{"formula": "HfZr3CN3", "sg": "Pmm2", "xc": "DFT (PBEsol)", "E_f [eV atom⁻¹]": -1.7}
{"formula": "Y2CuGa", "sg": "P4/mmm", "xc": "hybrid DFT (HSE06)", "remark": "doubtful: it includes the strain energy of another functional's geometry", "E_f [eV atom⁻¹]": -0.5}
{"formula": "Ac2AlInTe4", "sg": "Pm", "xc": "PET-OMat-S (machine-learned potential)", "E_f [eV atom⁻¹]": -1.1}
{"formula": "BaCaAsBr", "sg": "R-3m", "xc": "DFT (r2SCAN)", "E_f [eV atom⁻¹]": -1.9}
{"formula": "InCu", "sg": "P63/mmc", "xc": "SCAN", "E_f [eV atom⁻¹]": 0.0}
{"formula": "IrSn2", "sg": "I4/mcm", "xc": "RPA@r2SCAN", "E_f [eV atom⁻¹]": -0.3}
{"formula": "Pd8Au2AlIn", "sg": "P-1", "xc": "SG4", "E_f [eV atom⁻¹]": -0.4}
{"formula": "La2Fe2Al2C", "sg": "C2/m", "xc": "OFR2", "E_f [eV atom⁻¹]": -0.3}
{"formula": "Pb5Sn3Se8", "sg": "R-3m", "xc": "DFT (PBEsol)", "E_f [eV atom⁻¹]": -0.5}
{"formula": "SrLa2Zn3", "sg": "P4/mmm", "xc": "DFT (PBEsol)", "E_f [eV atom⁻¹]": -0.2}
{"formula": "HfAuAl", "sg": "F-43m", "xc": "DFT (PBEsol)", "E_f [eV atom⁻¹]": -0.5}
{"formula": "MoSeTe", "sg": "P63mc", "xc": "DFT (LDA)", "E_f [eV atom⁻¹]": -0.2}
{"formula": "Sr3BrCl5", "sg": "Amm2", "xc": "optB88-vdW", "E_f [eV atom⁻¹]": -2.7}
{"formula": "Ti4ZnInO2", "sg": "P-6m2", "xc": "optB88-vdW", "E_f [eV atom⁻¹]": -1.5}
{"formula": "La2InNiB2N2", "sg": "P-4m2", "xc": "SevenNet-0 (machine-learned potential)", "E_f [eV atom⁻¹]": -0.9}
{"formula": "BP (boron phosphide)", "sg": "P-6m2", "measured": "BP (F-43m): formation enthalpy = -115 kJ/mol (give or take 0.024, from β-rhombohedral boron and white phosphorus, at 298 K, by fluorine combustion calorimetry)", "xc": "TM", "E_f [eV atom⁻¹]": 0.8}
{"formula": "Ti2RuSi2", "sg": "Immm", "xc": "r2SCAN+SOC", "E_f [eV atom⁻¹]": -0.8}
{"formula": "BeMg3Te4", "sg": "Cm", "xc": "r2SCAN-L", "E_f [eV atom⁻¹]": -0.8}
{"formula": "CaScCu2Si2", "sg": "P-3m1", "xc": "r2SCAN-L", "E_f [eV atom⁻¹]": -0.5}
{"formula": "HfSn2", "sg": "I4/mmm", "xc": "DFT (LDA)", "remark": "doubtful: it includes the strain energy of another functional's geometry", "E_f [eV atom⁻¹]": -0.2}
{"formula": "Sc3Au2Cu", "sg": "P4/mmm", "xc": "mBEEF", "E_f [eV atom⁻¹]": -0.8}
{"formula": "In3TiAl2Sb6", "sg": "Pmm2", "xc": "optB88-vdW", "remark": "doubtful: it includes the strain energy of another functional's geometry", "E_f [eV atom⁻¹]": -0.1}
{"formula": "Sr2OTe", "sg": "P4/nmm", "xc": "MACE-MPA-0 (machine-learned potential)", "E_f [eV atom⁻¹]": -2.3}
{"formula": "Nb5Si", "sg": "Cmmm", "xc": "PET-OMat-S (machine-learned potential)", "E_f [eV atom⁻¹]": -0.2}
{"formula": "Mg2Y3In", "sg": "P-3m1", "xc": "optB86b-vdW", "E_f [eV atom⁻¹]": -0.3}
{"formula": "Ga5P3AsSb", "sg": "R3m", "xc": "DFT (r2SCAN)", "E_f [eV atom⁻¹]": -0.4}
{"formula": "TaNb3Ga4", "sg": "Cm", "xc": "PET-MAD-S 1.6 (machine-learned potential)", "E_f [eV atom⁻¹]": -0.4}
{"formula": "TaNbPt2Pd8", "sg": "C2/m", "xc": "SG4", "E_f [eV atom⁻¹]": -0.4}
{"formula": "SrMgZn2Al2", "sg": "P-3m1", "xc": "DFT (r2SCAN)", "E_f [eV atom⁻¹]": -0.2}
{"formula": "Ti3GaB", "sg": "Pm-3m", "xc": "DFT (LDA)", "E_f [eV atom⁻¹]": -0.5}
{"formula": "AgInSn", "sg": "Amm2", "xc": "DFT (PBEsol)", "E_f [eV atom⁻¹]": 0.0}
{"formula": "Ti3Pt2Ga", "sg": "P4/mmm", "xc": "SG4", "E_f [eV atom⁻¹]": -0.8}